Computed values

Calculations on MgCu2O3 (Pmmn) (-1.5% biaxial strain in the (001) plane) with CHGNet 0.3.0 (machine-learned potential) yield a cell volume per atom of 10.2 A^3/atom. Experiment gives unstrained MgCu2O3 (Pmmn) a volume of 9.94 Å³/atom (diffraction).